GaCu4 (I4/m)
functional: DFT (PBEsol)
density ρ: 8.931 g/cm3
average nearest-neighbor distance ⟨dNN⟩: 2.556 angstrom
lattice parameter a: 5.766 angstrom
c-axis length: 3.623 angstrom
average nearest-neighbor distance at the 12-coordinate Cu site: 2.572 angstrom

C14H14Cl2N2OCd (P-1)
functional: HSE06+D3
density ρ: 1.781 g/cm3
average nearest-neighbor distance ⟨dNN⟩: 1.250 angstrom
lattice parameter a: 7.883 angstrom
b: 9.257 angstrom
c-axis length: 10.54 angstrom
average nearest-neighbor distance at the 4-coordinate Cd site: 2.356 angstrom
observed: a = 8.076, b = 9.357, c = 10.544 Å (single crystal, 293 K, single-crystal X-ray diffraction, on the paper's own axes)

CuRhNb4 (Cmmm)
functional: DFT (r2SCAN)
density ρ: 9.009 g/cm3
average nearest-neighbor distance ⟨dNN⟩: 2.745 angstrom
lattice parameter a: 4.606 angstrom
b: 9.114 angstrom
c-axis length: 4.725 angstrom
average nearest-neighbor distance at the 13-coordinate Nb site: 2.944 angstrom

ordered Ca0.5Sr0.5Sc2O4 (P-31m)
functional: hybrid DFT (HSE06)
density ρ: 3.151 g/cm3
average nearest-neighbor distance ⟨dNN⟩: 2.062 angstrom
lattice parameter a: 5.746 angstrom
c-axis length: 8.027 angstrom
average nearest-neighbor distance at the 12-coordinate Ca site: 3.153 angstrom

SrIn6Zn4 (P-6m2)
functional: DFT (r2SCAN)
density ρ: 6.838 g/cm3
average nearest-neighbor distance ⟨dNN⟩: 2.892 angstrom
lattice parameter a: 8.155 angstrom
c-axis length: 4.377 angstrom
average distance from the In site to its first coordination shell: 3.163 angstrom

Sb4Se3 (R-3m)
functional: DFT (r2SCAN)
density ρ: 5.797 g/cm3
average nearest-neighbor distance ⟨dNN⟩: 2.860 angstrom
lattice parameter a: 4.118 angstrom
c-axis length: 42.37 angstrom
average distance from the Sb site to its first coordination shell: 2.898 angstrom

Ge3S4Te2 (P-3m1)
functional: r2SCAN+rVV10
density ρ: 5.016 g/cm3
average nearest-neighbor distance ⟨dNN⟩: 2.530 angstrom
lattice parameter a: 3.474 angstrom
c-axis length: 19.05 angstrom
average distance from the Ge site to its first coordination shell: 2.418 angstrom

In4C3 (R-3m)
functional: DFT (r2SCAN)
density ρ: 6.910 g/cm3
average nearest-neighbor distance ⟨dNN⟩: 2.235 angstrom
lattice parameter a: 3.749 angstrom
c-axis length: 29.34 angstrom
average nearest-neighbor distance at the 4-coordinate In site: 2.356 angstrom

CuAuHf4C2 (P-6m2)
functional: DFT (r2SCAN)
density ρ: 13.15 g/cm3
average nearest-neighbor distance ⟨dNN⟩: 2.420 angstrom
lattice parameter a: 3.269 angstrom
c-axis length: 13.63 angstrom
average nearest-neighbor distance at the 12-coordinate Cu site: 3.016 angstrom

Tl3RbCs2I6 (C2/m)
functional: hybrid DFT (HSE06)
density ρ: 4.709 g/cm3
average nearest-neighbor distance ⟨dNN⟩: 3.627 angstrom
lattice parameter a: 9.069 angstrom
b: 15.70 angstrom
c-axis length: 9.069 angstrom
lattice parameter β (conventional cell): 109.5 deg

alpha′-Ag3In (Pm-3m), +1.2% uniaxial strain along [110]
functional: DFT (r2SCAN)
density ρ: 9.885 g/cm3
average nearest-neighbor distance ⟨dNN⟩: 2.955 angstrom
distance from silver to the closest atom in its first coordination shell: 2.955 angstrom
d_max from Ag to its first coordination shell: 2.997 angstrom
average strain perpendicular to the loading direction: -0.444 %

YGeTaO6 (P312)
functional: hybrid DFT (HSE06)
density ρ: 6.672 g/cm3
average nearest-neighbor distance ⟨dNN⟩: 1.953 angstrom